Q: What does hybrid DFT (HSE06) give for hafnium oxide (HfO₂) (space group Pca2₁, no. 29) (sheared by +2.4% between the [100] and [010] axes)?
A: The computed E_gap is 6.00 eV.
Measurements on unstrained HfO2 (monoclinic, P21/c) find a band gap of 5.7 eV.

Q: What does DD-r²SCANH give for LiHfRhSi (space group F4̄3m, no. 216)?
A: The computed E_gap is 2.17 eV.

Task: estimate the DFT (PBEsol) result for MgInAlO₄ (space group R3m, no. 160) (under uniaxial strain of +1% in the [0001] direction).
Answer: computed E_gap 2.53 eV

Q: What does hybrid DFT (HSE06) give for CaZn₄Te₅ (space group I4̄m2, no. 119)?
A: The computed E_gap is 2.12 eV.

Q: What does hybrid DFT (HSE06) give for Ba₂Sc₂O₅ (space group P4/mmm, no. 123) (P = 3 GPa)?
A: The computed E_gap is 2.99 eV.

Task: estimate the hybrid DFT (HSE06) result for NbMo₃CN₃ (space group P3m1, no. 156).
Answer: computed E_gap 0.00 eV

Q: What does DSH give for magnesium aluminate spinel (space group Fd3̄m, no. 227) ((110) biaxial strain, ε = -1%)?
A: The computed E_gap is 9.12 eV.

Task: estimate the HLE16 result for wurtzite InP (space group P63mc) (+1.5% shear strain between [11-20] and [0001]).
Answer: computed E_gap 1.24 eV
Measurements on InP (P63mc) find a band gap of 1.42 eV (nanostructure, 300 K, photoluminescence).

Task: estimate the HSE12+SOC result for V₃Mo₂ (space group I4/mmm, no. 139) (cell parameters taken from Ti₃Mo₂).
Answer: computed E_gap 0.00 eV

Task: estimate the r²SCAN+rVV10 result for BeMn₄Se₂Te₃ (space group Cm, no. 8) (remark: not the ground state).
Answer: computed E_gap 0.47 eV

Task: estimate the hybrid DFT (HSE06) result for DyV2O6 (space group P-31m).
Answer: computed E_gap 0.00 eV

Task: estimate the HSEsol result for SrPdF₆ (space group Fm3̄m, no. 225) ((001) biaxial strain, ε = +3%).
Answer: computed E_gap 4.55 eV

Task: estimate the DFT (PBEsol) result for HfZrCo₂Zn (space group Imm2, no. 44) (+2.25% [010] uniaxial strain, lateral dimensions fixed).
Answer: computed E_gap 0.00 eV

Q: What does hybrid DFT (HSE06) give for ScW₅ (space group Cmmm, no. 65)?
A: The computed E_gap is 0.00 eV.

Q: What does hybrid DFT (HSE06) give for 2H-silicon carbide (space group P6₃mc, no. 186) (under uniaxial strain of +0.5% in the [112̄0] direction)?
A: The computed E_gap is 3.19 eV.
Experiment gives unstrained SiC (2H, P63mc) a band gap of 3.2 eV.

Task: estimate the evGW0@r²SCAN result for ordered NaMgSb₀.₅As₀.₅ (space group P4mm, no. 99) ((1,1) superlattice).
Answer: computed E_gap 1.84 eV

Task: estimate the HISS result for V₅Ni (space group P2/m, no. 10).
Answer: computed E_gap 0.00 eV

Task: estimate the HSE06+D3(BJ) result for ordered In₀.₅Ga₀.₅S₀.₇₅Se₀.₂₅ (space group P3m1, no. 156) (P = 3 GPa).
Answer: computed E_gap 1.67 eV

Task: estimate the hybrid DFT (HSE06) result for half-Heusler TiPtGe (space group F4̄3m, no. 216) (under uniaxial strain of +1% in the [001] direction).
Answer: computed E_gap 1.63 eV

Q: What does DFT (PBEsol) give for Hf2PtPd (space group Cmmm) (remark: doubtful: it relaxed to a cell whose proportions differ from the given one's by over 8%)?
A: The computed E_gap is 0.00 eV.

Task: estimate the r²SCAN+rVV10 result for Au2Ga2S3Se (space group P3m1) (at 3 GPa).
Answer: computed E_gap 0.00 eV

Q: What does HSE06@PBE give for ordered MgSi₀.₅Ge₀.₅O₃ (space group R3, no. 146)?
A: The computed E_gap is 6.54 eV.

Task: estimate the DFT (PBEsol) result for SrMgZn₂F₈ (space group Cmmm, no. 65) ((001) biaxial strain, ε = +2.4%).
Answer: computed E_gap 4.66 eV

Q: What does hybrid DFT (HSE06) give for BaAg₄As₂ (space group R3̄m, no. 166)?
A: The computed E_gap is 0.00 eV.

Task: estimate the LDA+U result for Cd₃SSe₂ (space group P31m, no. 157).
Answer: computed E_gap 0.42 eV

Task: estimate the hybrid DFT (HSE06) result for Ta₂VMoGa₂ (space group P4̄m2, no. 115) (cell parameters taken from Hf₂VMoGa₂).
Answer: computed E_gap 0.00 eV

Task: estimate the hybrid DFT (HSE06) result for HfV3Ga2C2 (space group P3m1).
Answer: computed E_gap 0.00 eV

Q: What does hybrid DFT (HSE06) give for PdAgO2 (space group Pmmm) (-2% biaxial strain in the (001) plane)?
A: The computed E_gap is 0.00 eV.

Q: What does hybrid DFT (HSE06) give for AgCuCdGeSe₄ (space group I4̄, no. 82)?
A: The computed E_gap is 0.83 eV.

Q: What does CAM-B3LYP give for ordered In₀.₇₅Ga₀.₂₅P₀.₂₅Sb₀.₇₅ (space group Pm, no. 6)?
A: The computed E_gap is 2.24 eV.

Q: What does rev-vdW-DF2 give for In₂Si (space group I4/mcm, no. 140)?
A: The computed E_gap is 0.00 eV.

Task: estimate the hybrid DFT (HSE06) result for WRu (space group R3, no. 146).
Answer: computed E_gap 0.00 eV
Experiment gives WRu (phase not stated) a band gap of 0 eV (a metal, no gap).